Computed values

According to MACE-MPA-0 (machine-learned potential), Ba<sub>4</sub>GeSeTe<sub>4</sub> (#160) has a cell volume per atom of 39 A^3/atom.
At the DFT-PBEsol level, the tin silicide SnSi<sub>2</sub> (#8) shows a cell volume per atom of 24 A^3/atom.
At the PBE+U level, the potassium manganese platinum fluoride KMnPtF<sub>5</sub> (#74) shows a cell volume per atom of 17 A^3/atom.
According to DFT-PBE, sapphire (Al<sub>2</sub>O<sub>3</sub>) has a cell volume per atom of 9 A^3/atom. Measurements on it find a volume of 8.47 Å³/atom (diffraction).
At the DFT-r2SCAN level, Ag<sub>3</sub>Cu<sub>2</sub>NiSn<sub>2</sub> intermetallic (#25) (-2.25% biaxial strain in the (001) plane) shows a cell volume per atom of 16 A^3/atom.
According to DFT-PBE, LiZnSbS4 (I-4) (at 0.5 GPa) has a cell volume per atom of 24 A^3/atom.
According to PBE+D3(BJ), the lutetium gallium aluminum oxide LuGa<sub>2</sub>AlO<sub>6</sub> (#8) (+1.5% biaxial strain in the (001) plane) has a cell volume per atom of 12 A^3/atom.
According to SevenNet-l3i5 (machine-learned potential), TaW<sub>2</sub> intermetallic (#69) has a cell volume per atom of 17 A^3/atom.
According to DFT-PBEsol, beta1-NiZn (#123) (+3% uniaxial strain along [100]) has a cell volume per atom of 12 A^3/atom. When unstrained NiZn (P4/mmm) is measured, the volume is 12.19 Å³/atom (diffraction).
According to GFN1-xTB (tight binding), ZrTi3N4 (R-3m) has a cell volume per atom of 9 A^3/atom.
At the DFT-PBEsol level, Ag<sub>3</sub>Ni<sub>3</sub>Sn<sub>2</sub> intermetallic (#187) shows a cell volume per atom of 15 A^3/atom.
At the DFT-r2SCAN level, Co2NiSi6 (I4/mmm) shows a cell volume per atom of 13 A^3/atom.
At the PBE+D3(BJ) level, 1T-HfS<sub>2</sub> (+1% uniaxial strain along [1-100]) shows a cell volume per atom of 22 A^3/atom.
At the DFT-PBEsol level, the potassium tantalum niobium oxide K<sub>2</sub>TaNbO<sub>6</sub> (#38) shows a cell volume per atom of 13 A^3/atom.
At the PET-MAD-S 1.6 (machine-learned potential) level, the tin bismuth selenide SnBi<sub>2</sub>Se<sub>4</sub> (#67) shows a cell volume per atom of 29 A^3/atom.
At the DFT-PBEsol level, AlBNAs (#156) shows a cell volume per atom of 12 A^3/atom.